DFT results

Cd2BiSbGa2S8 (C2); GGA-PBEsol; mass density: 4.524 g/cc; average nearest-neighbor distance: 2.393 Å; a: 7.778 Å; b-axis length: 11.56 Å; lattice parameter c: 7.770 Å; β angle of the conventional unit cell: 90.09 degrees
WSeS (C2/m), sheet, 1 layer; PET-OMAD-S+D3(BJ) (machine-learned potential); ΔE_f: -0.6 eV per atom
Al9Co7 (Pm-3m), Zn_Al defect (next to 7 Al and 7 Co), site fraction 1/18; GGA-PBEsol; electronic density of states near the Fermi level (within about 0.4 eV): 0.549 states/eV per atom; near-E_F spin polarization: 7.47 %; M_tot per cell: 1.992 μ_B; largest local magnetic moment (spin contribution): 0.206 μ_B
L10 NiFe(110) slab (P4/mmm), 7.0 Å thick layer; r2SCAN meta-GGA; calculated E_g: 0.0 eV
CuAg3 (Pm-3m); DFT-LDA; cell volume per atom: 15 Å³ per atom
TlYS2 (R-3m), (11-20) surface, 5.9 Å film; vdW-DF-C09; specific surface energy: 1.0 J m-2
InAlN2 (P4/mmm); r2SCAN meta-GGA (remark: doubtful: the cell and its end members may not have kept one structure); ΔE_mix vs. Fm-3m AlN and Fm-3m InN: 322.6 meV per atom
Fe4Ni3 (C2/m), (110) surface, 7.9 Å film; GGA-PBE; net magnetization: 1.8 μ_B/atom
MoCaO4(001) slab (I41/a), 11.1 Å thick layer; HSE06 hybrid DFT; calculated lowest direct bandgap: 4.806 eV [experimental value: bulk MoCaO4 (tetragonal scheelite, I41/a): band gap = 4.5 eV (single crystal, optical absorption)]
AgLi2P(0001) slab (P63/mmc), 11.4 Å thick layer; GGA-PBEsol; electronic density of states near the Fermi level (within about 0.2 eV): 0.086 states/eV per atom
InGaSe2 (R3m), sheet, 2 layers; PET-MAD-S 1.6 (machine-learned potential) (remark: doubtful: it includes the strain energy of another functional's geometry); energy of cleavage: 0.1 J m-2
Pd3Al2 (I4/mmm); r2SCAN meta-GGA; electronic density of states near the Fermi level (within about 0.2 eV): 0.313 states/eV per atom